Simulation summary

RuB (ruthenium monoboride) [No. 109], (110) surface, 6.0 Å thick film by HSE06 hybrid DFT -> computed VBM–CBM gap 0.00 eV
HgP2 [Cm], (11-20) surface, 8.3 Å film by HSE06 hybrid DFT -> computed VBM–CBM gap 0.00 eV
lead tin sulfide Pb2SnS3 [No. 59], (010) surface, 12.4 Å thick film by HSE06 hybrid DFT -> computed VBM–CBM gap 1.77 eV
intermetallic TiTa2W2Mo4 [No. 12], (100) surface, 12.8 Å thick film by HSE06 hybrid DFT -> computed VBM–CBM gap 0.00 eV
M-YTaO4 [C2/c], (110) surface, 14.2 Å film by HSEsol -> computed VBM–CBM gap 5.35 eV [experiment: bulk YTaO4 (C2/c): band gap 5.0 eV (transmittance)]
ordered HgSe0.5Te0.5 [No. 122] by HSE06 hybrid DFT -> computed VBM–CBM gap 0.00 eV
Br1 Po1 Sc1 [No. 59], ultrathin sheet, 1-layer-thick film by HSEsol -> computed VBM–CBM gap 0.88 eV
bismuth aluminum oxide BiAlO3 [No. 54], (001) surface, 19.6 Å thick film by HSE06 hybrid DFT -> computed VBM–CBM gap 2.99 eV